DFT results

Compound & Symmetry & Method & Remark & Atomic volume [Å^3/atom] & experimental value \\
\hline
NiO & Fm-3m & PBE & not the ground state; doubtful & 9 & volume 9.11 Å³/atom (diffraction) \\